{"compound": "Ba8La15WO32", "space_group": "R-3m", "method": "HSE06 hybrid DFT", "formation energy [eV/atom]": -3.1}
{"compound": "La10Bi8O27", "space_group": "P1", "method": "r2SCAN meta-GGA", "formation energy [eV/atom]": -2.7}
{"compound": "Cu2AlBSe4", "space_group": "I-4", "method": "r2SCAN meta-GGA", "formation energy [eV/atom]": -0.5}
{"compound": "hexagonal Bi2Ge2Te5", "space_group": "P-3m1", "method": "r²SCAN+rVV10", "formation energy [eV/atom]": -0.2, "measured": "formation enthalpy = -210 kJ/mol (powder, 298 K, EMF of concentration cells)"}
{"compound": "CaInSb", "space_group": "Cmcm", "method": "r²SCAN+rVV10", "formation energy [eV/atom]": -0.8}
{"compound": "Ba3ZnO4", "space_group": "R-3c", "method": "HSE06 hybrid DFT", "formation energy [eV/atom]": -2.3}
{"compound": "Yb2Fe3O7", "space_group": "P6_3/mmc", "method": "r2SCAN meta-GGA", "formation energy [eV/atom]": -2.4}
{"compound": "NbS2", "space_group": "P-6m2", "method": "rev-vdW-DF2", "formation energy [eV/atom]": -1.1, "measured": "NbS2 (phase not stated): formation enthalpy = -356 kJ/mol (298.15 K)"}